crystal	symmetry	system	theory	calculated band gap E<sub>g</sub> [eV]	observed
AlAsBN	R3m	-	PBE0@PBE	1.54	-
rutile magnesium fluoride	-	biaxially strained by +1.6% in the (001) plane, cell otherwise fixed	GW (G0W0 from PBE)	10.91	unstrained MgF2 (P42/mnm): band gap = 12.4 eV (reflectance)
InLa<sub>4</sub>Si<sub>4</sub>Sn	P4/m	at p = 1.5 GPa	DFT (r2SCAN)	0.00	-
4H-zinc sulphide	-	initial space group P63mc, form 2	DFT (r2SCAN)	2.55	band gap = 3.85 eV (4H)
Mg3VO4	Pm-3m	-	DFT (r2SCAN)	1.71	-
O<sub>2</sub>SeSnTi	Pmm2	at p = 15 GPa	hybrid DFT (HSE06)	0.00	-
MoSe<sub>4</sub>W	Pmma	+2% biaxial strain parallel to (100)	HSE06@PBE	1.16	Mo0.5W0.5Se2 (monolayer, P63/mmc): optical gap = 1.65 eV (monolayer, 12 K, photoluminescence)
WHfSe4	P3m1	-	DFT-PBE	0.00	-